DFT results

formula, space group, system, theory, remark, mean atomic volume [A^3/atom], experimental value
tausonite (SrTiO3), -, +0.8% uniaxial strain along [110], DFT-LDA, -, 11.5, unstrained SrTiO3 (Pm-3m): volume 11.91 Å³/atom (diffraction)
NaAgO, "I4/mmm, tetragonal", -, DFT (r2SCAN), -, 17.0, volume 17.43 Å³/atom (diffraction)
CsCl-type LuAg, -, -, DFT (PBEsol), -, 21.6, -
EuSrO2, P2/m, +3.6% uniaxial strain along [001], DFT (r2SCAN), -, 17.0, -
Cs6ZnSnS6, "Cm, monoclinic", -2.4% biaxial strain in the (100) plane, DFT (PBEsol), -, 34.4, -
Mn3TeO6, "R-3, rhombohedral", -0.75% biaxial strain in the (11-20) plane, PET-OMat-S (machine-learned potential), not the ground state, 12.6, "unstrained Mn3TeO6 (R-3): volume 12.11 Å³/atom (293 K, diffraction)"
Mo2NbN3, "P-3m1, trigonal", -, DFT (PBEsol), -, 10.1, -
Pt3Pd5Si4, P3m1, -, DFT (PBEsol), -, 14.9, -
Sr2MnFeO6, "P4/mmm, tetragonal", +1.6% biaxial strain in the (100) plane, DFT (PBEsol), -, 11.2, -
TaVWN3, "Amm2, orthorhombic", +1.2% uniaxial strain along [001], PET-OMat-S (machine-learned potential), -, 10.1, -
Ba2PbZr3O9, "P4/mmm, tetragonal", -, MACE-MPA-0 (machine-learned potential), -, 15.3, -
CuRhAl2, "P4/mmm, tetragonal", -, PET-OMat-S (machine-learned potential), -, 13.4, -